{"formula": "Hf2ZrNbN4", "sg": "I-4m2", "xc": "RPBE", "density of states N(E) averaged over approximately E_F ± 0.2 eV [states/eV per atom]": 0.395}
{"formula": "Ti₂CN", "sg": "No. 123", "xc": "LDA", "density of states N(E) averaged over approximately E_F ± 0.2 eV [states/eV per atom]": 0.301, "Fermi-surface average of v_F [10⁵ m/s]": 6.176, "G_H [GPa]": 222.9, "polycrystalline Young's modulus (Hill) [GPa]": 536.9, "C11 [GPa]": 588.3, "C12 [GPa]": 188.9, "measured": "Ti2CN (alloy, Fm-3m): Young's modulus = 430 GPa (sound velocity)"}
{"formula": "MoGeSi", "sg": "No. 43", "xc": "r2SCAN", "remark": "doubtful", "density of states N(E) averaged over approximately E_F ± 0.2 eV [states/eV per atom]": 0.195}
{"formula": "NbMoRuC", "sg": "No. 187", "xc": "r2SCAN", "density of states N(E) averaged over approximately E_F ± 0.2 eV [states/eV per atom]": 0.579}